crystal	space group	case	method	remark	result	lab value
trigonal VWCN	P3m1	-	r2SCAN	doubtful: it includes the strain energy of another functional's geometry	formation energy -0.65 eV/atom	-
cubic Cs2CuF6	Fm-3m	-	PBE	-	magnetic moment 0.11 μB/atom	-
orthorhombic TiSiO4 (titanium orthosilicate)	Cmmm	-	PBE	-	bulk modulus 236 GPa	-
tetragonal Ba2HfNbO6	P4/mmm	-	SevenNet-0 (machine-learned potential)	-	elastic constant C44 67.84 GPa	-
orthorhombic MnCoB4	Pmm2	biaxial ε∥ = +1.2%, (001) plane	PBEsol	-	volume 7.8 Å³/atom	-
hexagonal Tm3MnRu	P63/m	-	PBE	-	formation energy 0.02 eV/atom	-
ScGe2SbS5	P3m1	-	LDA	-	hole mass (harmonic mean over directions) 1.086 m_e	-
Pt2GeSi	Pmc21	-	PBEsol	-	formation energy -0.61 eV/atom	-
rhombohedral ordered GeHf0.5Zr0.5O3	R3m	-	SevenNet-0 (machine-learned potential)	-	formation energy -2.50 eV/atom	-
monoclinic ordered VSe0.5S0.5	C2/m	-	PBEsol	-	shortest distance from V to its first shell of neighbours 2.280 Å; longest distance from V to its first shell of neighbours 2.739 Å	-
cubic calcium titanate	Pm-3m	under an applied pressure of 2.5 GPa	PET-OMat-S (machine-learned potential)	-	longitudinal speed of sound in a polycrystal 9.130 km/s; transverse speed of sound in a polycrystal 5.187 km/s; elastic Debye temperature 758.5 K	CaTiO3 (Pnma) at ambient pressure: Debye temperature = 750 K (calorimetric, from low-temperature heat capacity); CaTiO3 (orthorhombic, Pnma) at ambient pressure: transverse speed of sound = 5.07 km/s (polycrystal); CaTiO3 (perovskite, Pnma): longitudinal speed of sound = 8.84 km/s (isotropic aggregate)
trigonal MgGeN2 (magnesium germanium nitride)	P3m1	+1.6% strain along the [0001] axis, no transverse cell relaxation	PBE	doubtful	shortest distance from Ge to its first shell of neighbours 1.792 Å; longest distance from Ge to its first shell of neighbours 1.792 Å	-
SnSi2Ge3	C222	+1% biaxial strain in the (001) plane	GFN1-xTB (tight binding)	-	volume 24.6 Å³/atom	-
zinc-blende CdTe	F-43m	-	PBEsol	-	volume 34.2 Å³/atom	volume = 34.01 Å³/atom (diffraction)
monoclinic ordered Hf0.5Zr0.25Ti0.25S2	P2/m	-	PBE+D3(BJ)	doubtful	electron effective mass 0.59 m_e	-
orthorhombic CuRhAl	Pmmm	-	LDA	-	density of states within about 0.2 eV of the Fermi level 0.378 states/eV per atom; mean Fermi velocity 7.120 10⁵ m/s	-
tetragonal ordered In0.5Ga0.5N	P-4m2	-	SevenNet-l3i5 (machine-learned potential)	-	volume 13.8 Å³/atom	-
monoclinic KPS3	C2/m	-	mBJ	doubtful	electron effective mass 2.71 m_e	-
GeSi5	C2/m	-3% uniaxial strain along [010]	MACE-MPA-0 (machine-learned potential)	-	energy relative to the unstrained cell 7.862 meV/atom; uniaxial stress, positive in tension -3.948 GPa	-
trigonal TiWS3Se	P3m1	biaxially strained by +1.5% in the (0001) plane, cell otherwise fixed	PBE+D3(BJ)	doubtful	density of states within about 0.2 eV of the Fermi level 0.286 states/eV per atom	-
CoC2N2S2	-	freestanding sheet, +6% in-plane uniaxial strain perpendicular to the shortest lattice vector, other dimensions fixed	MACE-MPA-0 (machine-learned potential)	-	energy relative to the unstrained cell 30.78 meV/atom; uniaxial stress, positive in tension 6.119 N/m	-
TaMoTe4	-	freestanding sheet	PBE	-	formation energy -0.31 eV/atom	-
Sn4Se5Te3	P3m1	-	PBE+D3(BJ)	-	density 6.348 g/cm³; mean distance to the nearest neighbour 2.855 Å; lattice constant a 3.911 Å; lattice constant c 24.74 Å; mean distance from the Sn site to its 6 nearest neighbours 2.967 Å	-
AgSb3	Pm-3m	-	PBE	-	volume 25.5 Å³/atom	-